Calculated properties

Calculations on NTi$_2$Zr in Cmmm, no. 65 with DFT-PBEsol yield a volume of 14.7 Å³ per atom.
Calculations on CSi in P3m1, no. 156 with GFN1-xTB (tight binding) yield a volume of 11.5 Å³ per atom. In experiments on CSi (24-layer polytype, R3m), the volume is 10.37 Å³/atom (diffraction).
Calculations on AsCoPd in F-43m, no. 216 with DFT-PBEsol yield a volume of 14.5 Å³ per atom.
With vdW-DF3-opt2, we obtain for AsBaFHg in P4/nmm, no. 129 (at 3 GPa) a volume of 21.8 Å³ per atom.